LiGa3 [Pm-3m] | r2SCAN (remark: without LO-TO splitting) | highest zone-center phonon frequency 317 cm⁻¹
half-Heusler ScPtSb [F-43m] | PBE (remark: without LO-TO splitting) | highest zone-center phonon frequency 217 cm⁻¹
ZrTaSe2Te2 [P2/m] | SevenNet-l3i5 (machine-learned potential) (remark: doubtful: it relaxed to a cell whose proportions differ from the given one's by over 8%; without LO-TO splitting) | highest zone-center phonon frequency 214 cm⁻¹
TiO2 [P6222] | PBEsol (remark: without LO-TO splitting) | highest zone-center phonon frequency 975 cm⁻¹ [experiment: TiO2 (P42/mnm): highest zone-centre phonon = 828 cm⁻¹ (300 K, polarised Raman)]
ordered Al0.5In0.5N [Cm], (001) biaxial strain, ε = +1.5% | PBEsol (remark: without LO-TO splitting) | highest zone-center phonon frequency 688 cm⁻¹
CdZnSe2 [Pmn21] | PBE (remark: without LO-TO splitting) | highest zone-center phonon frequency 201 cm⁻¹
Bi2SSeTe, sheet | PET-OMat-S (machine-learned potential) (remark: without LO-TO splitting) | highest zone-center phonon frequency 213 cm⁻¹
γ-TiAl, at 6 GPa | PBE (remark: without LO-TO splitting) | highest zone-center phonon frequency 331 cm⁻¹
ordered Mo0.5W0.5S2 [P-6m2] | PBE+D3(BJ) (remark: without LO-TO splitting) | highest zone-center phonon frequency 467 cm⁻¹
ordered Ta0.75Nb0.25C [R-3m] | PET-MAD-S 1.6 (machine-learned potential) (remark: without LO-TO splitting) | highest zone-center phonon frequency 622 cm⁻¹
LiBaAs [P-6m2], (0001) biaxial strain, ε = +2.4% | PBE (remark: without LO-TO splitting) | highest zone-center phonon frequency 308 cm⁻¹
ordered Sn0.5Si0.5O2 [I41md] | rigid-ion Morse (force field) (remark: without LO-TO splitting) | highest zone-center phonon frequency 994 cm⁻¹
cubic GaN, +1.6% [001] uniaxial strain | GFN1-xTB (tight binding) (remark: without LO-TO splitting) | highest zone-center phonon frequency 406 cm⁻¹ [experiment: unstrained GaN (F-43m): highest zone-centre phonon = 552 cm⁻¹]
Mg2ZrVS6 [R3] | PET-OMat-S (machine-learned potential) (remark: without LO-TO splitting) | highest zone-center phonon frequency 346 cm⁻¹
La4Y2O9 [R3], (0001) biaxial strain, ε = -1% | PBEsol (remark: without LO-TO splitting) | highest zone-center phonon frequency 553 cm⁻¹
ordered Sc0.75Al0.25N [C2/m], (001) biaxial strain, ε = -1.6% | r2SCAN (remark: without LO-TO splitting) | highest zone-center phonon frequency 702 cm⁻¹
Sc2In2BN5 [R3m] | MACE-MPA-0 (machine-learned potential) (remark: without LO-TO splitting) | highest zone-center phonon frequency 616 cm⁻¹
FeCoPd2 [Fm-3m] | MACE-MPA-0 (machine-learned potential) (remark: without LO-TO splitting) | highest zone-center phonon frequency 175 cm⁻¹
ScSbSe3 [R3m] | PBE+D3(BJ) (remark: without LO-TO splitting) | highest zone-center phonon frequency 269 cm⁻¹
hcp Cu [P63/mmc], at 6 GPa | PET-OMAD-S (machine-learned potential) (remark: without LO-TO splitting) | highest zone-center phonon frequency 278 cm⁻¹
InAlO3 [R3m], -0.8% [0001] uniaxial strain | SevenNet-l3i5+D3(BJ) (machine-learned potential) (remark: without LO-TO splitting) | highest zone-center phonon frequency 653 cm⁻¹
CoCuAl2 [P4/mmm], at 4 GPa | EAM (force field) (remark: without LO-TO splitting) | highest zone-center phonon frequency 304 cm⁻¹
Ga2Cd3SnO8 [Cm] | SevenNet-0 (machine-learned potential) (remark: without LO-TO splitting) | highest zone-center phonon frequency 716 cm⁻¹
tetragonal Sr2MgMoO6, -2.4% [100] uniaxial strain | PET-OMat-S (machine-learned potential) (remark: without LO-TO splitting) | highest zone-center phonon frequency 782 cm⁻¹